| formula | space group | case | method | remark | result | experimental value |
|---|---|---|---|---|---|---|
| tetragonal Tl4InBr5 (thallium indium bromide) | I4/m | (110) face, 22.0 Å film | vdW-DF2 | - | conduction band minimum below the vacuum level 3.2 eV | - |
| CaF2 | Fm-3m | - | HSE | - | calculated lowest direct band-gap energy E_dir 9.616 eV | smallest direct gap 12.1 eV (far-UV reflectance) |
| monoclinic Pd8AuZn2 intermetallic | C2/m | - | PET-OMat-S (machine-learned potential) | - | volume per atom 15 Å^3/atom | - |
| trigonal La3Rh9B2Ge | P-3m1 | neutral vacancy on the Rh sublattice (10-fold site), 30-atom cell | r²SCAN+D3(BJ)-ATM | - | mean density of states in a window of roughly ±0.4 eV centred on EF 0.492 states/eV per atom | - |
| Cu3Al | P63/mmc | neutral H interstitial, 24-atom cell, Al-rich | AM05 | doubtful: it includes the strain energy of another functional's geometry | ΔEf 0.4 eV | - |
| monoclinic HgGa2Se2 (mercury gallium selenide) | C2/m | (010) face, 7.5 Å film | GGA-PBEsol | - | ionisation energy 4.7 eV | - |
| CdCl2-type NiO2 | - | sheet, 4 layers | HSE06+D3 | - | mean nearest-neighbour (NN) spacing 1.846 angstrom; thickness t measured between outermost atomic centres 15.67 angstrom; mean interlayer distance 4.600 angstrom | - |
| cubic HfZr3Co4Ni4In4 | P-43m | - | GGA-PBEsol | - | magnetic moment per atom 0.2 Bohr magnetons per atom | - |
| TiRu2Si | Fm-3m | (110) surface, 18.9 Å film | HSE | doubtful: it includes the strain energy of another functional's geometry | surface formation energy 3.0 J/m^2 | - |
| monoclinic MoRu2 intermetallic | C2/m | - | r²SCAN | - | smallest interatomic separation 2.620 angstrom | - |
| Y3Ir7B2 | C2/m | neutral Ir vacancy (6-fold site), 36-atom cell, from the pure elements | r²SCAN | - | ΔEf 2.5 eV | - |
| trigonal Hf3Zr3RhSb2 (hafnium zirconium rhodium antimonide) | P31m | Ta incorporated on the Hf sublattice, 1 in 9 | r²SCAN | - | a 7.786 angstrom; cell length c 3.635 angstrom; average nearest-neighbor distance at the 2-coordinate dopant site 2.605 angstrom; ΔV_atom/V_atom -0.720 % | - |
| tetragonal BaRh4Sn6 intermetallic | I-42m | (001) face, 4.8 Å film | r²SCAN | - | mean density of states in a window of roughly ±0.2 eV centred on EF 0.529 states/eV per atom | - |
| cubic BeZn3Se4 (beryllium zinc selenide) | P-43m | Sb incorporated on the Zn sublattice, 1 in 12 | r²SCAN+rVV10 | - | calculated widest DOS gap near the Fermi level EF 0.702 eV; calculated highest occupied to lowest unoccupied eigenvalue gap 0.648 eV | - |
| tetragonal Y3NbRu4 intermetallic | P4/mmm | (110) face, 9.3 Å film | HISS | - | calculated band gap Eg 0.0 eV | - |
| orthorhombic AgCuIn4 intermetallic | Fmmm | Co incorporated on the Cu sublattice, 1 in 4 | HSE | - | mean density of states in a window of roughly ±0.4 eV centred on EF 0.359 states/eV per atom | - |
| orthorhombic SrCaMgP2 (strontium calcium magnesium phosphide) | Cmc21 | (110) face, 8.2 Å film | GGA-PBEsol | - | surface formation energy 1.1 J/m^2 | - |
| MgLaAgIn | F-43m | - | PET-MAD-S 1.6 (machine-learned potential) | - | GH 7.00 GPa; modulus of elasticity (Hill average) 20.11 GPa; stiffness matrix element C11 71.41 GPa; stiffness matrix element C12 44.97 GPa; stiffness matrix element C44 4.44 GPa; isotropic Poisson ratio (VRH) 0.438 | - |
| orthorhombic In4Ga3AlN8 (indium gallium aluminum nitride) | Cmm2 | Pb incorporated on the In sublattice (site 3 of 3), 1 in 8 | HSE | - | calculated widest DOS gap near the Fermi level EF 1.204 eV; calculated highest occupied to lowest unoccupied eigenvalue gap 0.000 eV | - |
| Zr2TiSn2Se10 | C2/m | sheet, 1 layer | r²SCAN+D3(BJ) | - | conduction band minimum below the vacuum level 5.4 eV | - |
| monoclinic ScAl2B3N6 | Cm | Ge incorporated on the Al sublattice (site 2 of 2), 1 in 6 | GGA-PBEsol | - | calculated widest DOS gap near the Fermi level EF 2.170 eV; calculated highest occupied to lowest unoccupied eigenvalue gap 0.114 eV | - |
| monoclinic ZrSnS2Se2 | Cm | neutral S-on-Sn antisite defect, 24-atom cell, from the pure elements | DFT-LDA | - | ΔEf 1.7 eV | - |
| HfVS2Se2 | - | sheet | PBEsol+DMFT | - | largest persistent d-electron local moment in the paramagnet 1.012 μ_B; maximum instantaneous local moment of a d shell 1.962 μ_B | - |
| D0c Pt3Al | - | - | optB88-vdW | - | mean density of states in a window of roughly ±0.4 eV centred on EF 0.516 states/eV per atom | - |
| trigonal In5Ga2AlN8 (indium gallium aluminum nitride) | P3m1 | neutral vacancy on the Ga sublattice (site 2 of 2), 48-atom cell | GGA-PBEsol | doubtful: the moment doesn't fit the electron count, so bands are partly filled on this k-mesh | calculated highest occupied to lowest unoccupied eigenvalue gap 0.000 eV | - |
| orthorhombic In5Al2N2P5 | Imm2 | neutral P-on-N antisite defect (next to 2 Al and 2 In), 28-atom cell | r²SCAN | - | calculated widest DOS gap near the Fermi level EF 0.508 eV; calculated highest occupied to lowest unoccupied eigenvalue gap 0.508 eV | - |
| monoclinic MgZnSn3O8 (magnesium zinc tin oxide) | Cm | neutral Zn-on-Sn antisite defect (site 2 of 2), 26-atom cell, from the pure elements | GGA-PBEsol | - | ΔEf 4.4 eV | - |
| monoclinic HgZn4SeTe4(010) surface | Cm | 8.6 Å film | GGA-PBEsol | - | conduction band minimum below the vacuum level 3.7 eV | - |
| monoclinic Na2HOBr | P21/m | neutral vacancy on the Na sublattice (4-fold site), 30-atom cell | r²SCAN | doubtful: the moment doesn't fit the electron count, so bands are partly filled on this k-mesh | net spin magnetization integrated over the cell 0.669 μ_B; largest local spin magnetic moment μ_spin 0.120 μ_B | - |
| HfZn3Al2Ga | C2/m | - | r²SCAN | - | average distance d_avg from Ga to the 10 nearest atoms 2.797 angstrom; average distance d_avg from Al to the 10 nearest atoms 2.796 angstrom | - |
| NbSi4C5 | P3m1 | - | MS1 | - | mean density of states in a window of roughly ±0.4 eV centred on EF 0.216 states/eV per atom | - |
| monoclinic Ti2NiAs (titanium nickel arsenide) | P21/m | (001) face, 13.1 Å film | HSE | - | calculated band gap Eg 0.0 eV | - |